r²SCAN+SOC gives Sc4LiCu (Cmmm, No. 65) a computed electronic band gap of 0.00 eV.

HSE06 gives BiCuSeO (P4/nmm) a computed electronic band gap of 1.22 eV. In experiments on it, the band gap is 0.82 eV (powder, infrared diffuse reflectance).

MS0 predicts that YOH (R-3m, No. 166) has a ΔHf of -2.51 eV atom⁻¹.

MACE-MPA-0 (machine-learned potential) predicts that Cs2CuAuCl6 (I4/mmm, No. 139) has a lowest zone-centre optic mode frequency (negative when imaginary) of 25.83 cm-1.

MS2 predicts that Ca2AlSi3 (Imm2, No. 44) has a density of states N(E) averaged over approximately EF ± 0.2 eV of 0.281 states/eV per atom.

SevenNet-l3i5 (machine-learned potential) predicts that Sc4Sb3Se (Pm-3m, No. 221) has a ΔHf of -1.11 eV atom⁻¹.

r2SCAN predicts that zinc blende tin monocarbide has a cell volume per atom of 16.1 Å3/atom.

rigid-ion Morse (force field) gives Ba2TiGeO6 (Fm-3m, No. 225) a Hill shear modulus of 91.49 GPa, a polycrystalline Young's modulus (Hill) of 233.8 GPa, an elastic modulus C11 of 236.7 GPa, an elastic modulus C12 of 144.3 GPa, an elastic modulus C44 of 144.2 GPa and a VRH Poisson's ratio of 0.278.

HSE06 gives SrMgAgSn2 (I-4m2, No. 119) (under uniaxial strain of +3% in the [001] direction, other dimensions fixed) (remark: without LO-TO splitting) a highest Γ-point phonon frequency of 220 cm-1.

HSE06+D3(BJ) gives 1T-hafnium(IV) sulfide (external pressure of 1 GPa) (remark: without LO-TO splitting) a highest Γ-point phonon frequency of 353 cm-1. When HfS2 (1T, P-3m1) at ambient pressure is measured, the highest zone-centre phonon is 340.2 cm⁻¹ (300 K, Raman scattering).

PBEsol gives WRh (Pmma) (-1.2% biaxial strain in the (010) plane) a lowest zone-centre optic mode frequency (negative when imaginary) of 95.50 cm-1.

SCAN+rVV10 predicts that RbTlS2 (P-6m2, No. 187) (remark: doubtful) has a hole effective mass (harmonic mean over directions) of 1.478 m_0.

r²SCAN+D3(BJ) predicts that AgCOBr (Pmn2_1, No. 31) (remark: without LO-TO splitting) has a highest Γ-point phonon frequency of 2156 cm-1.

vdW-DF3-opt2 gives KNa2VO4 (I-42m) a lowest zone-centre optic mode frequency (negative when imaginary) of 119.4 cm-1.

MS-PBEl gives Hf2TiZr6Ag3 (Cmmm) (+3% biaxial strain in the (001) plane, other dimensions held) a density of states N(E) averaged over approximately EF ± 0.4 eV of 0.930 states/eV per atom.

PBEsol+DMFT predicts that RhAl (rhodium aluminide) (P4/mmm, No. 123) has a largest lasting magnetic moment of any d shell in the paramagnetic regime of 0.034 Bohr magnetons, a largest unscreened (instantaneous) d-shell local moment of 1.121 Bohr magnetons and a quasiparticle mass enhancement of 1.070.